Calculated properties

Within HSE, HgCd$_{3}$O$_{4}$ (Pmmm) (lattice parameters set to MnCd$_{3}$O$_{4}$ values) is found to have a computed E$_{g}$ of 0.00 eV.
Within r²SCAN, IrPdCuGa (F-43m) (at 5 GPa) (remark: without LO-TO splitting) is found to have a highest optical phonon frequency at Γ of 223 cm-1.
Within r2SCAN+SOC, TaRu$_{5}$ (P4/mmm) is found to have a V/N of 14.3 Å3/atom.
AgIn$_{3}$Sb$_{2}$Te$_{2}$ (P$\bar{4}$m2) was studied in HLE17, where its computed E$_{g}$ equals 0.00 eV.
Within r²SCAN, NbO (Pm-3m) (-1% uniaxial strain along [111]) is found to have a V/N of 12.5 Å3/atom. Measurements on unstrained NbO (Pm-3m) find a volume of 12.44 Å³/atom (diffraction).
Cs$_{2}$KAsF$_{6}$ (Fm$\bar{3}$m) was studied in r²SCAN, where its V/N equals 19.6 Å3/atom.
Within r2SCAN+rVV10, MgBe$_{2}$F$_{6}$ (P$\bar{3}$1m) (remark: doubtful) is found to have a hole effective mass (harmonic mean over directions) of 6.826 m0.
Zr$_{2}$CuSn (P4/mmm) (lattice parameters set to Ti$_{2}$CuSn values) was studied in GGA-PBEsol (remark: doubtful), where its Fermi-surface average of v$_{F}$ equals 3.428 10⁵ m/s.
NbSi2C3 (I-4m2) was studied in SCAN, where its V/N equals 11.7 Å3/atom.
cubic Zr$_{2}$C was studied in GGA-PBEsol, where its N(E) within ~0.4 eV of E$_{F}$ equals 0.462 states/eV per atom.
ceria (CeO2) (Fm-3m) was studied in LDA (VWN), where its computed E$_{g}$ equals 1.92 eV. Experiment gives it a band gap of 3.23 eV (fluorite, diffuse reflectance).
Within GAM, Li2GeSe2Te (Imm2) is found to have a hole effective mass (harmonic mean over directions) of 0.539 m0.
Within PET-OMat-S (machine-learned potential), Ba$_{4}$SrTe$_{5}$ (I4/mmm) is found to have an elastic tensor component C$_{44}$ of 11.36 GPa, a Poisson's ratio from the Hill-averaged bulk and shear moduli of 0.255, a longitudinal sound velocity v$_{l}$ (polycrystalline) of 3.219 km s⁻¹, a transverse wave speed c$_{T}$ in a polycrystalline solid of 1.846 km s⁻¹ and a θ$_{D}$ from the mean sound velocity of 173.8 K.
Sn$_{6}$STe$_{5}$ (C2/m) (lattice parameters set to Pb$_{6}$STe$_{5}$ values) was studied in r²SCAN, where its computed min. direct gap equals 0.170 eV.
Within r2SCAN+SOC, Sn$_{2}$TeS$_{3}$ (R$\bar{3}$m) is found to have an E$_{f}$ of -0.39 eV atom⁻¹.
Within r²SCAN, CrB (Pnma) is found to have a density of 6.325 g/cc, a ⟨d$_{NN}$⟩ of 1.953 Å, an a of 5.453 Å, a b-axis length of 2.906 Å, a lattice constant c of 4.162 Å and a mean bond length between the Cr site and its 7 nearest neighbours of 2.176 Å. When CrB (Cmcm) is measured, the density is 6.1 g/cm³ (288 K).